Benchmark for Hf3Ni3Sb4 (I-43d)

Lattice constant a
- expt.: 9.016 Å (Guinier powder X-ray diffraction)
- calculated, GGA-PBE: 9.082 Å

Lattice thermal conductivity at 300 K
- expt.: 2.7 W/(m K) (thermal conductivity, polycrystal, 295 K, measured total thermal conductivity)
- calculated, Boltzmann equation in the hybrid HSE06, by the Boltzmann equation in HSE06: 3.13 W/(m K)
- calculated, Boltzmann equation in the hybrid HSE06: 3.3 W/(m K)
- calculated, Boltzmann equation in r2SCAN: 2.72 W/(m K)